First-principles data

formula  symmetry  case  lab value  theory  remark  result
GaRh4NiFe6  Pmmm  -  -  DFT (r2SCAN)  -  shear modulus μ 90 GPa; Young's modulus 234 GPa
Al4Rh3Ni  I4/mmm  -  -  DFT (r2SCAN)  -  shear modulus μ 85 GPa; Young's modulus 224 GPa
WN2  P6_3/mmc  -  WN2 (R-3m): volume 13.18 Å³/atom (diffraction)  DFT (r2SCAN)  -  volume 10 Å^3/atom
Bi2Se5  P-3  -  -  r2SCAN+rVV10  -  heat of formation -0.3 eV atom⁻¹
VHfLaO5  Pca2_1  ISPIN = 1  -  DFT (r2SCAN)  -  calculated density 7.61 g/cm3; atomization energy per atom 7.01 eV atom⁻¹
Sn2NiTe3  P3  -  -  r2SCAN+rVV10  -  computed band gap Eg 0.0 eV
Cu2SrBaS3  P2_1  -  -  DFT (r2SCAN)  -  heat of formation -1.5 eV atom⁻¹
Cr8CoCd3S16 (10-13) surface  P6_3mc  -  -  DFT (r2SCAN)  may be polar  specific surface energy 0.8 J m⁻²
AlGaS3  Cc  -  -  DFT (r2SCAN)  -  shear modulus μ 27 GPa; Young's modulus 64 GPa
Mn6Mg7Li31N26  P1  -  -  r2SCANh  -  heat of formation -0.6 eV atom⁻¹
Cu2CSe3  C2  -  -  r2SCAN+rVV10  -  computed band gap Eg 0.0 eV
VO2  Pbcn  -  VO2 (P21/c): volume 9.84 Å³/atom (diffraction)  r2SCAN+U  -  volume 10 Å^3/atom
SnSrAs2  I-42d  -  -  r2SCAN+rVV10  -  net spin moment 0.0 Bohr magnetons per atom
BiAuCs2  Cmme  -  -  DFT (r2SCAN)  -  heat of formation -0.5 eV atom⁻¹
Pb3SrOSe3  P4/mmm  -  -  r2SCAN+rVV10  -  bulk modulus B0 57 GPa
TiMn2  P63/mmc  -  -  DFT (PBEsol)  -  calculated density 7.17 g/cm3; energy relative to the most stable decomposition products -61 meV per atom; total DOS at the Fermi energy 1.36 per eV per atom
RhInF6  R-3  -  -  DFT (r2SCAN)  -  net spin moment 0.0 Bohr magnetons per atom
TiCrCuO4  C2/m  -  -  r2SCAN+U  -  volume 13 Å^3/atom
MgS  P6_3/m  -  -  DD-RSH-CAM  -  computed energy by which the lowest direct gap exceeds the band gap with the DD-RSH-CAM functional 0.02 eV
Sn2Au2O3  Pm  -  -  r2SCAN+rVV10  -  calculated density 10.65 g/cm3; energy relative to the most stable decomposition products 106 meV per atom; atomization energy per atom 4.47 eV atom⁻¹; total DOS at the Fermi energy 0.11 per eV per atom
Bi5Ga3  R3m  -  -  r2SCAN+rVV10  -  volume 33 Å^3/atom
Li3O  R-3  -  -  DFT (r2SCAN)  -  net spin moment 0.0 Bohr magnetons per atom
cotunnite HfO2  -  -  HfO2 (monoclinic, P21/c): cohesive energy 7.6959 eV per atom (0 K); HfO2 (tetragonal, P42/nmc): density 10 g/cm³ (high-temperature form)  DFT (r2SCAN)  -  calculated density 11.76 g/cm3; energy relative to the most stable decomposition products 116 meV per atom; atomization energy per atom 7.70 eV atom⁻¹
Mn3SbAs  P3m1  -  -  HSE06+D3  -  volume 20 Å^3/atom